Simulation summary

When 1T-SnSe2 in P-3m1 (+1% uniaxial strain along [0001]) is calculated with r2SCAN+D3(BJ), the energy difference ΔE with respect to the unstrained lattice is 0.142 meV per atom and the uniaxial stress (tension positive) is 0.248 GPa.

Experiment gives unstrained AgGaSe2 (I-42d) a highest zone-centre phonon of 254.8 cm⁻¹ (Raman scattering). When chalcopyrite AgGaSe₂ (+2.4% uniaxial deformation along [110], cell otherwise fixed) is calculated with DFT (r2SCAN) (remark: without LO-TO splitting), the highest phonon wavenumber at q = 0 (without LO–TO splitting) is 234 1/cm.

We ran AM05 on C1 Ge3 Sn2 V2 in Pmm2 (cell parameters taken from Sn₂Si₂CGe₃) and found that its magnetic moment is 0.12 Bohr magnetons per atom.

We ran r2SCAN+D3(BJ)-ATM on Cl6 Hf1 Hg1 in R-3 (remark: without LO-TO splitting) and found that its highest phonon wavenumber at q = 0 (without LO–TO splitting) is 343 1/cm.

When delta-TaNO ((001) biaxial strain, ε = +0.75%) is calculated with DFT (LDA), the ⟨ε_∞⟩ is 7.734, the static refractive index n(0) averaged over directions is 2.781 and the birefringence Δn (n_e − n_o) is -0.146.

When As1 Ga4 In2 N1 P4 in P1 ((100) biaxial strain, ε = +0.5%) is calculated with r2SCAN+rVV10, the calculated bandgap energy is 0.58 eV.

We ran DFT-PBEsol on Cu2Ag in Cmcm and found that its E_f is 0.09 eV per atom.

When B1 Cl1 N2 Sr2 in R-3m is calculated with DFT (LDA) (remark: doubtful), the directional harmonic mean hole mass ⟨1/m_h*⟩⁻¹ is 3.457 m_e.